NaYTe4O10 in P42/nbc by DFT-HSE06 → lattice constant a 9.031 Å, lattice constant c 13.405 Å [experiment: a = 8.934, c = 13.485 Å (298 K, diffraction)]
alpha-BeH2 by r2SCANh → lattice constant a 4.102 Å, lattice constant b 8.948 Å, lattice constant c 7.631 Å [experiment: a = 4.16, b = 9.082, c = 7.707 Å (diffraction, on the paper's own axes)]
2H-GaS by DFT-r2SCAN → lattice constant a 3.594 Å, lattice constant c 16.127 Å [experiment: a = 3.587, c = 15.492 Å (hexagonal)]
FeSi-type OsSi in P213 by PBE+D3 → lattice constant a 4.740 Å [experiment: a = 4.729 Å]
zinc-blende ZnSe in F-43m by r2SCAN+rVV10 → lattice constant a 5.641 Å [experiment: a = 5.668 Å (sphalerite, 298 K)]
cubic Laves phase Mo2Hf by r2SCAN+rVV10 → lattice constant a 7.531 Å [experiment: a = 7.577 Å (diffraction)]
CsCl-type AgMg by PBE0 → lattice constant a 3.329 Å [experiment: a = 3.31 Å (β, cP2)]
bcc Ta by PBE+D3 → lattice constant a 3.286 Å [experiment: a = 3.303 Å (body-centered cubic, 293 K)]